tetragonal LaSH in #129, (100)-oriented surface, 8.1 Å thick layer by revPBE+D3(BJ) (remark: doubtful: it includes the strain energy of another functional's geometry) -> surface energy 1.35 J/m2
monoclinic intermetallic CoNiAl2 in #4, (001)-oriented surface, 9.1 Å thick layer by GGA-PBE -> density of states within about 0.2 eV of the Fermi level 0.625 states/eV per atom
trigonal Mo2Se3Te in #156, neutral v_{Mo} (next to 3 Se and 3 Te), supercell size: 24 atoms by PBE+D3(BJ) (remark: doubtful: the moment doesn't fit the electron count, so bands are partly filled on this k-mesh) -> net spin moment of the cell 0.732 μB, largest spin moment on one atom 0.077 μB
Fe in Fm-3m by GGA-PBEsol -> volume 9.9 Å³/atom; vs experimental value: volume 11.58 Å³/atom (diffraction)
thorite (thorium silicate) by LDA -> mean electronic relative permittivity 3.747, long-wavelength refractive index (mean over directions) 1.936, birefringence (extraordinary less ordinary index) 0.059; vs experimental value: refractive index 1.8 (thorite, at 589 nm)
trigonal hafnium zirconium titanium sulfide (HfZrTi2S8) in #156, neutral H_{i}, supercell size: 36 atoms by GGA-PBE -> theoretical gap between filled and empty levels 0.000 eV
monoclinic Sn2GeZnO4 in #6, two-dimensional crystal, layer count 2 by vdW-DF-cx -> hole mass (harmonic mean over directions) 0.982 m_e
Fe2AsCl in P4mm, sheet, 1 layer by PBE+D3(BJ) -> mean distance to the nearest neighbour 2.436 Å, height between the outermost atoms 3.483 Å, lattice constant a 3.432 Å
Ga3PAs2 in Imm2, (100) surface, 8.0 Å film by PBE0@PBE -> ionization energy 5.85 eV
hexagonal intermetallic CaMg4Y in #187 by PW91 -> density of states within about 0.4 eV of the Fermi level 0.835 states/eV per atom
rhombohedral indium aluminum nitride (InAl4N5) in #166, neutral N_{i}, supercell size: 40 atoms by GGA-PBE -> net spin moment of the cell 1 μB, largest spin moment on one atom 0.259 μB
C54 titanium digermanide in #70, (100)-oriented surface, 11.2 Å thick layer by r²SCAN -> theoretical band gap 0.00 eV; vs experimental value: bulk TiGe2 (Fddd): band gap 0 eV (metallic, no gap)
orthorhombic tin selenide in #62, two-dimensional crystal, layer count 4 by rev-vdW-DF2 -> mean distance to the nearest neighbour 2.764 Å, height between the outermost atoms 20.42 Å, mean spacing of the layers 5.824 Å
orthorhombic hafnium niobium nitride (HfNb8N9) in #44, small pair separation by r²SCAN -> interaction energy of the pair (negative for attraction) 0.071 eV
tetragonal titanium vanadium oxide (TiVO4) in #119, (100)-oriented surface, 3.8 Å thick layer by GGA-PBE -> mean distance to the nearest neighbour 1.819 Å, distance between the film's outermost nuclei 2.269 Å, shortest distance between two atoms 1.725 Å
rhombohedral ZnSiN2 (zinc silicon nitride) in #160, neutral N_{i}, pure-element reservoirs, 28-atom supercell by LDA (remark: doubtful: it includes the strain energy of another functional's geometry) -> defect formation energy 1.70 eV
orthorhombic zirconium tungsten ruthenium silicide (Zr3WRu2Si3) in #38 by PET-OMAD-S (machine-learned potential) -> energy of formation -0.87 eV/atom
orthorhombic TaNbAsP in #44, (010)-oriented surface, 6.8 Å thick layer by GGA-PBEsol -> density of states within about 0.2 eV of the Fermi level 0.595 states/eV per atom
triclinic LiAg3Mg2C4O12 in #1 by GGA-PBEsol -> volume 10.7 Å³/atom
orthorhombic titanium chromium hydride (TiCrH) in #38, (010)-oriented surface, 4.8 Å thick layer by GGA-PBE (remark: doubtful) -> work function 3.90 eV
orthorhombic lanthanum scandate in #62, Ti_{Sc}, 25% Ti-doped by r²SCAN -> net spin moment of the cell 1 μB, largest spin moment on one atom 0.754 μB
rhombohedral beryllium cadmium zinc telluride (Be3Cd2Zn2Te7) in #160, As_{Te} (site 1 of 7), 14.3% As-doped by GGA-PBEsol -> lattice constant a 4.146 Å, lattice constant c 73.42 Å, mean distance from the doped site to its 4 nearest neighbours 2.427 Å, change in volume per atom -3.828 %
trigonal TiO2 (titanium dioxide) in #154, (10-11)-oriented surface, 7.8 Å thick layer by HSE -> ionization energy 8.97 eV; vs experimental value: TiO2 (phase not stated): ionisation energy 7.3 eV
rhombohedral InSbSTe2 in #160, P_{Te} (next to 3 Sb), 1 of 14 replaced by SevenNet-l3i5 (machine-learned potential) (remark: doubtful: it includes the strain energy of another functional's geometry) -> substitution energy 0.29 eV
MgO in Fm-3m, (110) surface, 13.5 Å film by LAK -> ionization energy 4.95 eV; vs experimental value: MgO (Fm-3m): ionisation energy 6.7 eV (MIES)
CaAl2Si2 in P-3m1, (11-20) surface, 8.3 Å film by r²SCAN (remark: doubtful: it includes the strain energy of another functional's geometry) -> surface energy 0.96 J/m2
rhombohedral gallium aluminum oxide (GaAlO3) in #148, (0001)-oriented surface, 17.9 Å thick layer by MACE-MPA-0+D3(BJ) (machine-learned potential) -> surface energy 1.43 J/m2
monoclinic In2Ga3As4Sb in #8 by GGA-PBEsol (remark: without LO-TO splitting) -> top optical phonon 257 cm-1
rhombohedral intermetallic MgAl in #166 by GGA-PBEsol -> density of states within about 0.2 eV of the Fermi level 0.416 states/eV per atom, mean Fermi velocity 12.04 10⁵ m/s
cubic strontium platinum silicide (SrPtSi) in #198, (001)-oriented surface, 13.1 Å thick layer by GGA-PBE -> mean distance to the nearest neighbour 2.601 Å, distance between the film's outermost nuclei 11.67 Å, shortest distance between two atoms 2.299 Å
cubic intermetallic TiW in #221 by PW91 -> density of states within about 0.4 eV of the Fermi level 1.481 states/eV per atom
tetragonal hafnium niobium oxide (HfNbO4) in #115, In_{Nb}, 1 of 4 replaced by GGA-PBEsol -> substitution energy 0.54 eV